DFT results

Within HSE06@PBE, antifluorite K2Te (P = 1.5 GPa) is found to have a theoretical E_gap of 3.2 eV.
B3 BeSe (P = 5 GPa) was studied in MACE-MPA-0+D3(BJ) (machine-learned potential) (remark: without LO-TO splitting), where its top zone-centre optical mode equals 510 cm⁻¹. As measured, BeSe (F-43m) has a highest zone-centre phonon of 501 cm⁻¹ (film, Raman scattering).
Within GGA-PBEsol, rock-salt ScN in Fm-3m ((001)-plane biaxial strain: -2.4%) is found to have a cell volume per atom of 11 Å³/atom. Experiment gives unstrained ScN (Fm-3m) a volume of 10.94 Å³/atom (diffraction).
Within PET-OMAD-S (machine-learned potential), Cu2TaZr in P-6m2 is found to have an elastic modulus C44 of 46.96 GPa, a Poisson's ratio (Voigt–Reuss–Hill average) of 0.440, an isotropic aggregate V_P of 3.861 km/s, a S-wave velocity of the polycrystalline material of 1.268 km/s and an elastic Debye temperature θ_D of 171.1 K.
Within EAM (force field), NiZr2 in I4/mcm (-1.2% uniaxial deformation along [100]) is found to have an E_strain of 0.339 meV per atom and an applied uniaxial stress (σ > 0 for tension) of -0.526 GPa.
NiCuAl in P3m1 was studied in DFT-LDA, where its bulk resistivity × MFP, basal plane equals 8.895 10⁻¹⁶ Ω m² and its ρ_0 × λ (∥ c) equals 7.930 10⁻¹⁶ Ω m².
Within GGA-PBEsol, ordered InP0.5As0.5 in R-3m (remark: without LO-TO splitting) is found to have a top zone-centre optical mode of 210 cm⁻¹.
Within DFT-LDA, CdZnSe2 in P3m1 is found to have a cell volume per atom of 24 Å³/atom.
CaO was studied in GW (G₀W₀@PBE), where its theoretical E_gap equals 5.8 eV. In experiments on CaO (Fm-3m), the band gap is 7.0 eV.
Within DFT-LDA, ordered Sn0.5Ge0.5 in F-43m (+3% biaxial strain parallel to (001), zero out-of-plane strain) is found to have an electronic density of states near the Fermi level (within about 0.2 eV) of 0.093 states/eV per atom.
Within r²SCAN, B2 ScCu in Pm-3m is found to have an electronic density of states near the Fermi level (within about 0.2 eV) of 0.651 states/eV per atom, a Fermi velocity averaged over the Fermi surface of 5.263 10⁵ m/s, an unscreened plasma energy averaged over polarisation directions of 5.539 eV and a direction-averaged ρλ of 9.320 10⁻¹⁶ Ω m².
GaBP2 in P-4m2 (P = 3 GPa) was studied in GGA-PBEsol (remark: without LO-TO splitting), where its top zone-centre optical mode equals 691 cm⁻¹.
WTaC in P3m1 was studied in GGA-PBEsol (remark: without LO-TO splitting), where its top zone-centre optical mode equals 682 cm⁻¹.
Within r²SCAN, MoWHfC3 in P3m1 is found to have a cell volume per atom of 11 Å³/atom.
Ag2PbS2 in P-3m1 (in the BaAg2S2 lattice) was studied in GGA-PBEsol, where its theoretical direct gap E_g,dir equals 0.239 eV.
tetragonal CaC2 (+3% uniaxial deformation along [110]) was studied in PBE0@PBE, where its theoretical E_gap equals 3.5 eV.
MgAu2Sc in Fm-3m was studied in GGA-PBEsol, where its incompressibility equals 108 GPa.
CsSbF6 in R-3 was studied in r²SCAN, where its CBM effective mass equals 0.87 mₑ.
CsCl-type CuPd ((001)-plane biaxial strain: +2.4%) was studied in GGA-PBEsol, where its ρ equals 10.76 g/cm3, its average nearest-neighbor distance ⟨d_NN⟩ equals 2.575 Å, its shortest bond length from Cu to its first coordination sphere equals 2.575 Å, its longest Cu bond length in the first coordination shell equals 2.575 Å and its strain component in the direction normal to (001) equals -3.744 %.
PtCu3 in Pm-3m (+1.5% biaxial strain in the (111) plane, other dimensions held) was studied in DFT-LDA, where its electronic density of states near the Fermi level (within about 0.2 eV) equals 0.458 states/eV per atom and its Fermi velocity averaged over the Fermi surface equals 5.225 10⁵ m/s.
Within rigid-ion Morse (force field), delafossite AlCuO2 in R-3m (P = 16 GPa) is found to have a cell volume per atom of 9 Å³/atom. In the lab, AlCuO2 (R-3m) at ambient pressure shows a volume of 10.04 Å³/atom (diffraction).
MoW2N3 in P-6m2 was studied in GGA-PBEsol, where its electronic density of states near the Fermi level (within about 0.2 eV) equals 0.541 states/eV per atom, its arithmetic mean of the Voigt and Reuss shear moduli equals 167.2 GPa, its Hill Young's modulus E_H equals 438.5 GPa, its elastic modulus C11 equals 671.6 GPa, its elastic modulus C12 equals 206.7 GPa and its elastic modulus C13 equals 251.9 GPa.
wurtzite BAs in P63mc was studied in RPBE+D3, where its harmonic average of the effective mass of holes over crystal directions equals 0.294 mₑ.
Pt in Fm-3m (+3% biaxial strain in the (001) plane) was studied in GGA-PBEsol, where its electronic density of states near the Fermi level (within about 0.2 eV) equals 1.753 states/eV per atom, its Fermi velocity averaged over the Fermi surface equals 4.235 10⁵ m/s, its unscreened plasma energy averaged over polarisation directions equals 8.814 eV, its ω_p (basal plane) equals 8.769 eV, its Drude plasma frequency for light polarized along c equals 8.902 eV and its direction-averaged ρλ equals 3.590 10⁻¹⁶ Ω m². In experiments on unstrained Pt (Fm-3m), the plasma energy is 5.15 eV (Drude fit by eye to infrared optical constants) and the plasma energy is 5.1 eV.